Calculated properties

According to CHGNet 0.3.0 (machine-learned potential), Bi2BAlO6 (P4/mmm) has a lowest optical phonon at the zone centre (negative if imaginary) of -838.2 cm⁻¹.
At the PBE level, niobium nickel boride (Nb$_{7}$Ni$_{6}$B$_{8}$) (No. 175) shows an energy of formation of -0.55 eV/atom.
At the PBE+D3(BJ) level, orthorhombic silicon disulfide (No. 72) shows a volume of 23.7 Å³/atom. In experiments on SiS2 (Ibam), the volume is 24.65 Å³/atom (diffraction).
According to LDA, Fe2PCl (P4mm) (+1% uniaxial strain along [110]) has a density of states within about 0.2 eV of the Fermi level of 0.759 states/eV per atom, a mean Fermi velocity of 2.287 10⁵ m/s, a spin polarisation near the Fermi level of -28.11 % and a largest spin moment on one atom of 2.010 μB.
According to rev-vdW-DF2, titanium platinum selenide (TiPt$_{3}$Se$_{8}$) (No. 12) ((100) in-plane biaxial strain of -2.4%) has a volume of 21.1 Å³/atom.
According to PBE, Hg1 S2 Sb1 (No. 166) has an energy of formation of -0.06 eV/atom.
At the PBE level, hafnium vanadium chromium nitride (HfVCrN$_{3}$) (No. 156) (at 4.5 GPa) (remark: doubtful: the cell's symmetry or starting geometry may have kept it from a lower structure) shows a lattice constant a of 3.054 Å, a lattice constant c of 7.169 Å, a density of 9.277 g/cm³, a mean distance to the nearest neighbour of 2.098 Å and a mean distance from the Cr site to its 6 nearest neighbours of 2.088 Å.
At the optB88-vdW level, intermetallic NiCu$_{2}$Zn (No. 123) (at 6 GPa) shows a density of states within about 0.2 eV of the Fermi level of 0.273 states/eV per atom and a mean Fermi velocity of 6.456 10⁵ m/s.
At the GLLB-SC level, orthorhombic zinc silicon nitride (No. 33) (uniaxial strain ε = -2% along [001]) shows a mean electron mass of 0.34 m_e.
According to LDA, a nanosheet of In1 S1 Sc1 Te2 (biaxial strain ε$_{∥}$ = -1%) (remark: doubtful) has an electron affinity of 4.83 eV.
At the PBEsol level, yttrium scandium indium nitride (Y$_{2}$Sc$_{2}$InN$_{5}$) (No. 107) ((001) in-plane biaxial strain of +1%) shows a lattice constant a of 3.343 Å, a lattice constant c of 23.22 Å, a density of 5.793 g/cm³, a mean distance to the nearest neighbour of 2.264 Å, a shortest distance from N to its first shell of neighbours of 2.207 Å and a longest distance from N to its first shell of neighbours of 2.497 Å.
At the PBEsol level, copper gallium sulfide (No. 123) shows a lattice constant a of 3.530 Å, a lattice constant c of 4.910 Å, a density of 5.358 g/cm³, a mean distance to the nearest neighbour of 2.455 Å, a shortest distance from Ga to its first shell of neighbours of 2.455 Å and a longest distance from Ga to its first shell of neighbours of 2.496 Å. Experiment gives CuGaS2 (chalcopyrite, I-42d) a density of 4.35 g/cm³.
According to PBE+D3(BJ), aluminum arsenide (No. 205) has a shear modulus (Hill average) of 44.02 GPa, a Young's modulus (Hill average) of 109.6 GPa, an elastic constant C11 of 127.3 GPa, an elastic constant C12 of 43.48 GPa and an elastic constant C44 of 45.51 GPa. Experiment gives AlAs (F-43m) a shear modulus of 42.4 GPa and a Young's modulus of 116 GPa.
According to r2SCAN, PbZnSeTe (R3m) (remark: doubtful: it includes the strain energy of another functional's geometry) has an energy of formation of -0.43 eV/atom.
According to MACE-MPA-0 (machine-learned potential), calcium gallium nitride (Ca$_{3}$GaN$_{3}$) (No. 123) has a shear modulus (Hill average) of 38.85 GPa, a Young's modulus (Hill average) of 98.91 GPa, an elastic constant C11 of 144.9 GPa, an elastic constant C12 of 39.43 GPa, an elastic constant C13 of 43.29 GPa and an elastic constant C33 of 114.7 GPa.
At the WC level, Mg3ZnTe4 (P-43m) shows a theoretical smallest direct gap of 1.685 eV.
According to PBE+D3(BJ), Al1 As4 B1 Ga2 (No. 6) has a theoretical smallest direct gap of 0.580 eV.
According to PBEsol, intermetallic Pd$_{5}$PbSn (No. 160) has a density of states within about 0.2 eV of the Fermi level of 0.556 states/eV per atom.
At the PBE level, intermetallic CuAl$_{7}$ (No. 65) (remark: doubtful: the k-mesh, or the interpolation on it, may be too coarse) shows a density of states within about 0.2 eV of the Fermi level of 0.363 states/eV per atom.
According to MACE-MPA-0 (machine-learned potential), As1 Br1 Ni2 (No. 187) (at 5 GPa) (remark: doubtful: it relaxed to a cell whose proportions differ from the given one's by over 8%) has a volume of 15.9 Å³/atom.
According to PBE, layered perovskite distrontium ruthenate has a lattice constant a of 3.883 Å, a lattice constant c of 12.91 Å, a density of 5.806 g/cm³ and a mean distance to the nearest neighbour of 2.132 Å. As measured, it has a = 3.864, c = 12.73 Å (100 K, synchrotron powder XRD) and a density of 5.911 g/cm³ (K2NiF4 type).
At the WC level, wurtzite CdTe (P63mc) (at 1.5 GPa) shows a lowest optical phonon at the zone centre (negative if imaginary) of 19.05 cm⁻¹.
At the PBE level, CsCl-type MgPd (remark: doubtful) shows a mean Fermi velocity of 6.214 10⁵ m/s.
At the PBE+D3(BJ) level, ordered CdS$_{0.5}$Te$_{0.375}$Se$_{0.125}$ (No. 156) (remark: doubtful: it includes the strain energy of another functional's geometry) shows an energy of formation of -0.49 eV/atom.
At the PBE+D3(BJ) level, ordered Hf$_{0.75}$Zr$_{0.25}$S$_{1.5}$Se$_{0.5}$ (No. 6) ((001) in-plane biaxial strain of +3%) shows a longest distance from Zr to its first shell of neighbours of 2.708 Å and a strain normal to the (001) plane of -1.298 %.
According to HSE06@PBE, ordered SnSe$_{1.25}$S$_{0.75}$ (No. 8) (uniaxial strain ε = -0.5% along [100]) has a theoretical band gap of 1.04 eV.
At the LDA level, a nanosheet of Cd1 Mo1 O6 Te1 (biaxial strain ε$_{∥}$ = +1%) shows an electron affinity of 4.92 eV.
At the rigid-ion Morse (force field) level, ordered MnZr$_{0.5}$Ti$_{0.5}$O$_{3}$ (No. 146) ((0001) in-plane biaxial strain of +3.6%) (remark: not the ground state) shows an energy relative to the unstrained cell of 25.05 meV/atom and a mean in-plane stress, positive in tension of 9.098 GPa.
At the WC level, ordered SnS$_{0.25}$Se$_{0.75}$ (No. 123) (in the Pb$_{4}$SSe$_{3}$ lattice) shows a theoretical band gap of 0.00 eV. In experiments on unstrained SnS0.25Se0.75 (alloy, Pnma), the band gap is 0.94 eV (300 K).
According to PBE+U, MnFeW2O8 (C2/m) has a net moment of 0.75 μB/atom.
According to PBEsol, Ga2InN3 (P-3m1) has a theoretical band gap of 0.43 eV.
According to PET-OMat-S (machine-learned potential), intermetallic Fe$_{2}$Co$_{3}$Ni$_{3}$ (No. 99) (uniaxial strain ε = -1.5% along [110]) has a volume of 10.9 Å³/atom.